| Formula | Symmetry | Case | Functional | Result | observed |
|---|---|---|---|---|---|
| tetragonal Cu1 Mo2 Ti3 | P4/mmm | neutral titanium vacancy defect (next to 8 Mo and 6 Ti), 24-atom supercell, elemental reference states | PET-OMat-S (machine-learned potential) | E_form 4.24 eV | - |
| trigonal C6 Mn2 N6 Ru1 | P3̄1m | neutral interstitial hydrogen atom, cell size N_atoms = 30 | M06-SX | theoretical maximum gap around the Fermi energy 2.641 eV; theoretical HOMO-LUMO gap 2.641 eV; total spin moment ms of the cell 1 μB; largest single-site spin moment (m_max) 4.625 μB | - |
| Hf2Ti2VN5 | R-3m | neutral Hf-on-V antisite, 40-atom cell | r2SCAN meta-GGA | mean radial shift ⟨Δr⟩ of the defect's first neighbours (negative if inward) 0.052 Å; greatest distance moved by any host atom 0.100 Å | - |
| rhombohedral Co1 Ga1 Se8 V3 | R3m | phosphorus dopant on a selenium site (next to 1 Ga and 3 V), sublattice concentration 1/16 | MS-PBEl | total spin moment ms of the cell 9 μB; largest single-site spin moment (m_max) 1.428 μB | - |
| PtIn2 | Fm-3m | Pb substituting for Pt, 1 in 8 | DFT (PBEsol) | density of states within about 0.4 eV of the Fermi energy 0.373 states/eV per atom | - |
| monoclinic Li1 O6 Sc1 Si2(001) surface | C2/c | 7.5 Å thick layer | MS-PBEl | IP 5.81 eV | - |
| AgCNS | C2/c | - | HSE06 hybrid DFT | theoretical Eg 3.86 eV | AgCNS (C2/c): band gap 3.4 eV (powder, nanostructure, diffuse reflectance) |
| Ti₂GaN MAX phase | - | - | r2SCAN meta-GGA | density of states within about 0.4 eV of the Fermi energy 0.416 states/eV per atom | - |
| SrRh2SiGe | I4mm | Pb substituting for Ge, 1 in 5 | DFT (PBEsol) | density of states within about 0.4 eV of the Fermi energy 0.357 states/eV per atom | - |
| orthorhombic Ag2 Al8 Cu2 Ni1 Pt3 | Fmm2 | - | r2SCAN meta-GGA | atomic volume 14.5 A^3/atom | - |
| monoclinic Ba1 Cs2 S4 Sn2 | C2/m | - | rev-vdW-DF2 | theoretical maximum gap around the Fermi energy 0.901 eV; theoretical HOMO-LUMO gap 0.901 eV | - |
| trigonal Mg1 Se1 Te5 Zn5 | P3m1 | neutral tellurium vacancy defect (site 5 of 5), cell size N_atoms = 36 | DFT (PBEsol) | mean radial shift ⟨Δr⟩ of the defect's first neighbours (negative if inward) -0.292 Å; greatest distance moved by any host atom 0.921 Å | - |